{"compound": "ScNbO₄", "space_group": "Cmmm, No. 65", "system": "+0.75% uniaxial strain along [100]", "method": "MACE-MPA-0 (machine-learned potential)", "average volume per atom [Å³/atom]": 12.4}
{"compound": "Sn₂S₃Se", "space_group": "P3m1, No. 156", "system": "at 0.5 GPa", "method": "PET-OMAD-S+D3(BJ) (machine-learned potential)", "average volume per atom [Å³/atom]": 21.5}
{"compound": "Sc₂In₂Te₃", "space_group": "R-3m, No. 166", "method": "PBE+D3(BJ)", "average volume per atom [Å³/atom]": 29.5}
{"compound": "Ba₂LaFe₃O₉", "space_group": "P-3m1, No. 164", "system": "at 10 GPa", "method": "PET-OMat-S (machine-learned potential)", "average volume per atom [Å³/atom]": 11.9}
{"compound": "SnGe₂", "space_group": "P6/mmm, No. 191", "method": "GGA-PBEsol", "average volume per atom [Å³/atom]": 21.0}
{"compound": "KGaSe₂", "space_group": "I-42d, No. 122", "system": "+1.6% biaxial strain in the (001) plane", "method": "RPBE", "average volume per atom [Å³/atom]": 32.5}
{"compound": "VNbC2", "space_group": "P4/mmm", "method": "r²SCAN", "average volume per atom [Å³/atom]": 10.4}
{"compound": "SiWO₅", "space_group": "Pmma, No. 51", "method": "GGA-PBEsol", "average volume per atom [Å³/atom]": 11.5}
{"compound": "wurtzite ZnO", "space_group": "P63mc", "method": "r²SCAN", "average volume per atom [Å³/atom]": 11.9, "expt.": "volume 11.90 Å³/atom (293 K, diffraction)"}
{"compound": "Hf₂Ni₂Sn", "space_group": "P4/mbm, No. 127", "system": "+1.5% uniaxial strain along [100]", "method": "PET-MAD-S 1.6 (machine-learned potential)", "average volume per atom [Å³/atom]": 16.7}
{"compound": "Ta2NbN3", "space_group": "P-62m", "method": "r²SCAN", "average volume per atom [Å³/atom]": 11.4}
{"compound": "Bi₃As₅O₁₂", "space_group": "P1, No. 1", "method": "DFT-LDA", "average volume per atom [Å³/atom]": 15.2}
{"compound": "Hf₂ZrTiO₈", "space_group": "Pmm2, No. 25", "system": "+1.5% uniaxial strain along [100]", "method": "PET-OMAD-S (machine-learned potential)", "average volume per atom [Å³/atom]": 13.3}
{"compound": "In4AsN3", "space_group": "P-43m", "system": "+2.25% uniaxial strain along [111]", "method": "PET-MAD-S 1.6 (machine-learned potential)", "average volume per atom [Å³/atom]": 18.5}
{"compound": "Pb3HfTi2O9", "space_group": "P4/mmm", "method": "GGA-PBEsol", "average volume per atom [Å³/atom]": 12.7}
{"compound": "BiTaC₂", "space_group": "R3m, No. 160", "method": "PBEsol+D3(BJ)+SOC", "average volume per atom [Å³/atom]": 17.8}
{"compound": "Ba₂PCl", "space_group": "R-3m, No. 166", "system": "+4.5% uniaxial strain along [1-100]", "method": "PET-OMat-S (machine-learned potential)", "average volume per atom [Å³/atom]": 37.2, "expt.": "unstrained Ba2PCl (R-3m): volume 35.15 Å³/atom (diffraction)"}
{"compound": "HfMoN₂", "space_group": "P-3m1, No. 164", "system": "+3% biaxial strain in the (0001) plane", "method": "GGA-PBE", "average volume per atom [Å³/atom]": 11.5}
{"compound": "diamond-structure Pb", "space_group": "Fd-3m, No. 227", "method": "PW91", "average volume per atom [Å³/atom]": 43.2, "expt.": "Pb (Fm-3m): volume 30.33 Å³/atom (diffraction)"}
{"compound": "Fe3Si", "space_group": "Fm-3m", "method": "GGA-PBE", "average volume per atom [Å³/atom]": 11.0, "expt.": "volume 11.24 Å³/atom (diffraction)"}
{"compound": "SiSn", "space_group": "Fm-3m, No. 225", "method": "PET-OMat-S (machine-learned potential)", "average volume per atom [Å³/atom]": 22.7}
{"compound": "SeTiO4", "space_group": "Cmmm", "method": "GGA-PBEsol", "average volume per atom [Å³/atom]": 10.9}
{"compound": "NaTi₂O₃", "space_group": "P-3m1, No. 164", "system": "-3.6% uniaxial strain along [11-20]", "method": "GGA-PBE", "average volume per atom [Å³/atom]": 10.4}
{"compound": "PtNi₃Ge₂Si₂", "space_group": "Pm, No. 6", "method": "GGA-PBEsol", "average volume per atom [Å³/atom]": 13.3}